DFT results

XeF4 (I4/m, tetragonal), at 8 GPa / HSE06+D3 / mean atomic volume 12.8 Å3/atom
Al3B3N3SbP2 (P31m), +1.5% biaxial strain in the (0001) plane / PET-OMat-S (machine-learned potential) / mean atomic volume 12.9 Å3/atom
ZrW3S7Te (P3m1, trigonal), -0.8% biaxial strain in the (0001) plane / r²SCAN+D3(BJ) / mean atomic volume 19.5 Å3/atom
Ni2RuCoSi4 (P4mm, tetragonal) / PET-OMat-S (machine-learned potential) / mean atomic volume 12.0 Å3/atom
Ge2SiC (R-3m), at 2 GPa / GFN1-xTB (tight binding) / mean atomic volume 18.5 Å3/atom
C14H8O2 (P21/c) / PET-OMAD-S+D3(BJ) (machine-learned potential) / mean atomic volume 9.5 Å3/atom; vs experimental value: volume 9.75 Å³/atom (162 K, diffraction)
TiPo (P63/mmc, hexagonal) / DFT-PBEsol / mean atomic volume 22.6 Å3/atom; vs experimental value: volume 22.66 Å³/atom (diffraction)
AlIn4NSb4 (R3m, rhombohedral) / DFT (r2SCAN) / mean atomic volume 30.2 Å3/atom
AlB2-type HfB2 (P6/mmm, hexagonal) / DFT (r2SCAN) / mean atomic volume 9.9 Å3/atom; vs experimental value: volume 9.90 Å³/atom (diffraction)
C2HgN2Se2 (C2/m, monoclinic), at 2 GPa / SevenNet-0+D3(BJ) (machine-learned potential) (remark: doubtful: it relaxed to a cell whose proportions differ from the given one's by over 8%) / mean atomic volume 18.7 Å3/atom
Sr2MgO2I2 (C2/m), -1% biaxial strain in the (001) plane / DFT-PBEsol / mean atomic volume 23.9 Å3/atom
SnAg2Pd3 (Cmmm, orthorhombic) / DFT-PBEsol / mean atomic volume 16.1 Å3/atom